1. holmium boride (HoB) in Cmcm, No. 63: r²SCAN+D4 (remark: 4f moments left out) magnetization M 0.00 μB per atom
2. AuCsSiS3 in C2/m, No. 12: r²SCAN+rVV10 crystallographic density Dx 4.49 g/cm^3, E_hull (compound itself excluded from the hull) -5 meV per atom, E_coh per atom 4.03 eV per atom
3. Bi2(SeO3)2(SeO4) in C2/c: HSE06 computed minimum direct band gap 5.09 eV
4. barium lutetium oxide (Ba3Lu4O9) in R32, No. 155, (01-12) surface: r2SCAN (remark: perhaps lowered by a distortion) E_surf 0.93 J/m^2
5. lanthanum scandium titanium oxide (La24ScTi7O48) in Cm, No. 8: HSE06 crystallographic density Dx 5.80 g/cm^3, E_hull (compound itself excluded from the hull) 67 meV per atom
6. Cu3Au4 in I4/mmm: r2SCAN E_form -0.03 eV per atom
7. SnPb8Ge7F48 in P-1, No. 2: PBE0 crystallographic density Dx 5.08 g/cm^3, E_hull (compound itself excluded from the hull) -2 meV per atom
8. Y2NiIr3 in R-3m: r2SCAN shear modulus G 79 GPa, E 209 GPa
9. gadolinium aluminum oxide (Gd3AlO6) in Cmc21, No. 36: r2SCAN (remark: without LO-TO splitting) highest-frequency Γ mode without LO–TO splitting 744 1/cm
10. Ru2La3B2N3 in I4/mmm, No. 139: r2SCAN shear modulus G 66 GPa, E 175 GPa
11. Ti4AlN2 in Cmcm: r2SCAN V/N 12.5 Å3/atom
12. wurtzite-derived beryllium silicon nitride: r²SCAN+rVV10 E_form -1.46 eV per atom
13. Hf4BN2 in R-3m, (10-14) surface: PBEsol E_surf 2.29 J/m^2
14. Fe6RhAl intermetallic in P4/mmm, No. 123: r2SCAN bulk modulus K 174 GPa
15. MnAg2GeTe4 in I-42m, No. 121: r2SCAN V/N 31.4 Å3/atom
16. LaPdIn in P-62m: r2SCAN E_form -0.89 eV per atom
17. ordered MgTe0.75S0.25 in Pmm2, No. 25, He_i center: r²SCAN+rVV10 binding energy Eb of one inserted He atom -0.35 eV, V(host + one He atom) − V(host) 3.7 Å³, change in total cell magnetisation on addition of one helium atom 0.00 Bohr magnetons
18. alpha-lithium gallate in R-3m, No. 166: r2SCAN elongation of the Wulff shape 1, degree of flatness of the equilibrium particle shape 1.08, largest {hkl} Wulff area fraction 88 %, Wulff-shape surface energy Σγ_hkl A_hkl/ΣA_hkl 0.911 J/m^2, formation energy at a particle size of 5 nm -2.107 eV per atom, sphericity of the equilibrium crystal shape 0.83
19. thallium vanadium selenide (Tl3VSe4) in I-43m, No. 217: r²SCAN+rVV10 E_form -0.63 eV per atom
20. Mn5Ga3 intermetallic in Cmmm, No. 65: r2SCAN highest magnetic moment on any atom 3.54 Bohr magnetons, volume magnetization μ0M 0.00 T, abs((N_↑ − N_↓)/(N_↑ + N_↓)) at EF 0.00 %, energetic preference for ferromagnetism over the lowest-lying alternative ordering -62 meV per magnetic atom
21. CuPbAsO4 in P-1, No. 2, neutral V_O center: r2SCAN vacancy-induced Δμ_tot 0.00 Bohr magnetons
22. AlTe in P-3m1: the RPA on parting layers (on PBEsol's orbitals, with r²SCAN+rVV10's spacing and relaxation) RPA exfoliation energy 12.3 meV/Å²
23. BaBe2N2 in I4/mcm: HSE06 with spin-orbit coupling where it matters, at 300 K density of states effective mass of holes calculated with the HSE06 hybrid functional 9.56 mₑ
24. Cr3Li2SbO8 in P63mc, No. 186: r²SCAN+U crystallographic density Dx 4.93 g/cm^3, E_hull (compound itself excluded from the hull) -22 meV per atom
25. Tl9SbTe6 in I4, No. 79: r²SCAN+rVV10 magnetization M 0.00 μB per atom
26. CuRuO4 in Cmmm: r2SCAN shear modulus G 87 GPa, E 229 GPa
27. gallium aluminum telluride (GaAlTe3) in Cc, No. 9: r2SCAN bulk modulus K 27 GPa
28. sodium manganese oxide (Na2Mn3O7) in P-1, No. 2: HSE06 V/N 11.4 Å3/atom; vs measured: volume = 11.43 Å³/atom (diffraction)
29. AgCuMg28Al2O32 in Cmmm: r²SCANh computed band-gap energy 2.24 eV
30. MoSi15F64 in P-43m, No. 215: rev-vdW-DF2 crystallographic density Dx 2.24 g/cm^3, E_hull (compound itself excluded from the hull) 14 meV per atom
31. MoPt2-type Ni2V: r²SCAN+rVV10 shear modulus G 98 GPa, E 260 GPa
32. Ga2SiSe in I-42d: HSE06 computed minimum direct band gap 1.78 eV, computed band gap with SOC 1.65 eV, crystallographic density Dx 4.38 g/cm^3, E_hull (compound itself excluded from the hull) 43 meV per atom